Simulation summary

Within hybrid DFT (HSE06), CaSe (calcium selenide) (P6_3/mmc, no. 194) is found to have a computed E_gap of 3.42 eV. Experiment gives CaSe (Fm-3m) a band gap of 3.85 eV.

The (11-20) surface plane of KAsF6 (potassium hexafluoroarsenate) (R-3m, no. 166) (11.2 Å thin film) was studied in hybrid DFT (HSE06), where its computed E_gap equals 8.16 eV.

Within MS2, Zr3Ta3Ir2 (R32) is found to have a computed E_gap of 0.00 eV.

Within hybrid DFT (HSE06), NiBiTe (11-20) (P3m1, no. 156) (4.0 Å thin film) is found to have a computed E_gap of 0.00 eV.